DFT results

Formula  Space group  Case  Theory  Cell volume per atom [Å³ per atom]  observed
K2Te  Fm-3m  +1.5% uniaxial strain along [001]  DFT-HSE06  46.2  unstrained K2Te (Fm-3m): volume = 45.15 Å³/atom (diffraction)
AgGaO2  I-42d  +1.2% uniaxial strain along [110]  DFT-r2SCAN  13.5  unstrained AgGaO2 (Pna21): volume = 13.59 Å³/atom (293 K, diffraction)
Sn₂GeSi₅  P4̄2m, No. 111  +4.5% uniaxial strain along [110]  DFT-r2SCAN  24.4  -
GaInZnSe₄  I4̄, No. 82  -  BEEF-vdW  27.0  -
TlAgI₂  I4/mcm, No. 140  at 1 GPa  DFT-PBEsol  30.7  TlAgI2 (I4/mcm) at ambient pressure: volume = 33.30 Å³/atom (diffraction)
Ga4N3P  P3m1  -  MS1  13.4  -
B1 lead telluride  -  -  DFT-r2SCAN  34.9  volume = 33.60 Å³/atom (diffraction)
NiCoHfSi₃  R3m, No. 160  +0.5% biaxial strain in the (0001) plane  PET-OMAD-S (machine-learned potential)  14.4  -